When cubic NbCo3 (Pm-3m, cubic) (at the lattice parameters of NbIr3) is calculated with DFT (PBEsol), the net spin moment is 0.5 μB per atom. As measured, unstrained NbCo3 (C15, Fd-3m) has a saturation moment per atom of 0.128 μB.

When orthorhombic HfZrMo2O8 (C222, orthorhombic) is calculated with DFT (PBEsol), the net spin moment is 0.3 μB per atom.

We ran DFT (PBEsol) on LaMnAu2 (P4/mmm) (-1% biaxial strain in the (001) plane) and found that its net spin moment is 1.0 μB per atom.

When B2 MnAu (Pm-3m) (-3% biaxial strain in the (111) plane) is calculated with WC, the net spin moment is 0.0 μB per atom.

We ran DFT-LDA on monoclinic RuCo4Ni2 (Cm, monoclinic) (-0.8% (010) biaxial strain) and found that its net spin moment is 0.9 μB per atom.

When Fe5Co3Pt2 (P4/mmm) is calculated with r2SCAN meta-GGA, the net spin moment is 2.1 μB per atom.

We ran r²SCAN+rVV10 on double perovskite Ba2CoWO6 and found that its net spin moment is 0.3 μB per atom. Experiment gives it a saturation moment per atom of 0.21 μB (in a saturating field, 1.6 K, pulsed-field magnetization).

When antiperovskite ZnCo3C is calculated with DFT (PBEsol), the net spin moment is 0.2 μB per atom.

We ran DFT (PBEsol) on double perovskite Ba2NiWO6 (strained +2.25% in shear between [110] and [001]) and found that its net spin moment is 0.2 μB per atom.

We ran DFT (PBE) on Zr2Mn12GaSn11 (P-6m2) and found that its net spin moment is 1.0 μB per atom.

When TiSi2C2Sn (P3m1) is calculated with DFT (PBE), the net spin moment is 0.1 μB per atom.

When MnZn3 (Pm-3m) is calculated with DFT-LDA (remark: not the ground state), the net spin moment is 0.5 μB per atom.

We ran DFT (PBEsol) on trigonal Co5Pd3SiGe3 (P3m1, trigonal) and found that its net spin moment is 0.1 μB per atom.

When cubic NiFe (Pm-3m, cubic) is calculated with DFT (PBE), the net spin moment is 1.7 μB per atom. Measurements on NiFe (alloy, Fm-3m) find a saturation moment per atom of 1.64 μB (magnetic induction).

When cubic Pt4Mn3Al (Im-3m, cubic) is calculated with r2SCAN meta-GGA (remark: not the ground state), the net spin moment is 1.7 μB per atom.

When rhombohedral Nb4CrCN4 (R3m, rhombohedral) is calculated with DFT (PBEsol), the net spin moment is 0.2 μB per atom.

When cubic Mn3Ni2Si (Fd-3m, cubic) (+1% (001) biaxial strain) is calculated with r²SCAN+rVV10, the net spin moment is 1.9 μB per atom.

We ran DFT-LDA on B20 MnSi (uniaxial strain ∥ [111]: +0.8%) and found that its net spin moment is 0.5 μB per atom. Experimentally, unstrained MnSi (P213) has a saturation moment per atom of 0.2 μB (below Curie temperature).

We ran DFT (PBE) on FeCo9 (P-6m2) and found that its net spin moment is 1.7 μB per atom.

When BaSrNiWO6 (F-43m) (+1.6% uniaxial strain along [001]) is calculated with PBEsol+U, the net spin moment is 0.2 μB per atom.

We ran DFT (PBEsol) on tetragonal Fe4Mn (I4/mmm, tetragonal) and found that its net spin moment is 1.9 μB per atom.

We ran DFT (PBE) on monoclinic Fe2IrNi (P2/m, monoclinic) (remark: not the ground state) and found that its net spin moment is 1.4 μB per atom.

We ran revPBE on NiTiCl6 (R3) (+3% biaxial strain in the (0001) plane, other dimensions held) and found that its net spin moment is 0.2 μB per atom.

We ran DFT-LDA on orthorhombic FeSe (Cmme, orthorhombic) (uniaxial strain ∥ [010]: +1.5%) and found that its net spin moment is 0.0 μB per atom.

We ran DFT (PBE) on monoclinic FeNi2B3 (C2/m, monoclinic) and found that its net spin moment is 0.1 μB per atom.

We ran vdW-DF-C09 on Li4Fe3CoO8 (R-3m) and found that its net spin moment is 0.8 μB per atom.

We ran DFT (PBEsol) on spinel CdCr2Se4 (Fd-3m) and found that its net spin moment is 0.9 μB per atom. When it is measured, the saturation moment per atom is 0.8443 μB (single crystal, 4.5 K, dc saturation magnetization at 60 kOe).

When MgMn6Sn6 (P6/mmm) (-1% biaxial strain in the (0001) plane) is calculated with DFT (PBEsol), the net spin moment is 1.0 μB per atom.

We ran r2SCAN meta-GGA on Mn3Ag2GaO8 (P2/c) and found that its net spin moment is 0.7 μB per atom.

When orthorhombic Fe3PtNi8 (Pmmm, orthorhombic) (-1.5% (100) biaxial strain) is calculated with DFT (PBEsol), the net spin moment is 1.2 μB per atom.

We ran r2SCAN meta-GGA on Mn3Co3Pt2 (P4mm) (-1% biaxial strain in the (001) plane) (remark: not the ground state) and found that its net spin moment is 2.3 μB per atom.

We ran DFT-LDA on Ti3V2S2Se8 (P3m1) and found that its net spin moment is 0.1 μB per atom.